Computed values

* orthorhombic GaAl₂As₃ in #44: PBE (remark: doubtful: it includes the strain energy of another functional's geometry) E_f -0.4 eV per atom
* HfSTe in P3m1: PET-OMat-S (machine-learned potential) (remark: doubtful: it includes the strain energy of another functional's geometry) E_f -1.2 eV per atom
* rhombohedral TaNbCN in #160: r²SCAN (remark: doubtful: it includes the strain energy of another functional's geometry) E_f -1.0 eV per atom
* InSbTe3 in R3m, sheet, 1 layer: LDA E_f -0.1 eV per atom
* monoclinic Mo₂S₂SeTe in #6: PBE+D3(BJ) E_f -0.7 eV per atom
* rhombohedral YLuO₃ in #161: MACE-MPA-0+D3(BJ) (machine-learned potential) E_f -3.8 eV per atom
* monoclinic TaNbAs₄ in #8: r²SCAN E_f -0.6 eV per atom
* orthorhombic GaB₂P₃ in #36: PBE+D3 (remark: doubtful: it includes the strain energy of another functional's geometry) E_f -0.3 eV per atom
* monoclinic WMoSi₄ in #3: LDA (remark: doubtful: it includes the strain energy of another functional's geometry) E_f -0.5 eV per atom
* 1T-HfSe2 in P-3m1: r²SCAN+rVV10 E_f -1.5 eV per atom
* Mg3As2 in Pn-3m: SevenNet-0 (machine-learned potential) E_f -0.5 eV per atom; vs expt.: Mg3As2 (cubic, Ia-3): formation enthalpy = -421 kJ/mol, or -0.873 eV/atom
* AuAg9Bi2 in Cmmm: PBEsol E_f 0.0 eV per atom
* monoclinic titanium(II) oxide: WC (remark: doubtful: it includes the strain energy of another functional's geometry) E_f -2.7 eV per atom; vs expt.: formation enthalpy = -542.6 kJ/mol (298 K, Kubaschewski thermochemical tables)
* tetragonal SnSiO₄ in #113: PBEsol E_f -2.2 eV per atom
* cubic LaIn₃ in #221: PBEsol+D3(BJ) (remark: doubtful: it includes the strain energy of another functional's geometry) E_f -0.5 eV per atom; vs expt.: formation enthalpy = -209 kJ/mol, or -0.542 eV/atom (AuCu3 type, 298 K, calorimetry)
* Heusler ScCu₂In: PBE (remark: doubtful: it includes the strain energy of another functional's geometry) E_f -0.3 eV per atom
* ThBi2 in P4/nmm: PBEsol E_f -0.6 eV per atom
* orthorhombic CoNiGeSi in #26: PBEsol E_f -0.5 eV per atom
* tetragonal HfZrNb₂O₈ in #121: PBEsol E_f -3.0 eV per atom
* nitratine (nitrate of soda): PBE E_f -1.0 eV per atom; vs expt.: formation enthalpy = -467.9 kJ/mol (298 K)
* Cd4MgZnSe2Te4 in P3m1: PET-OMAD-S (machine-learned potential) E_f -0.5 eV per atom
* monoclinic carborundum in #6: r²SCAN (remark: doubtful: it includes the strain energy of another functional's geometry) E_f 0.4 eV per atom; vs expt.: SiC (phase not stated): formation enthalpy = -65.3 kJ/mol (298 K)
* tetragonal Cs₂CdF₄ in #139: SevenNet-l3i5 (machine-learned potential) E_f -2.6 eV per atom
* monoclinic WVS₄ in #12: r²SCAN+D3(BJ)-ATM E_f -1.0 eV per atom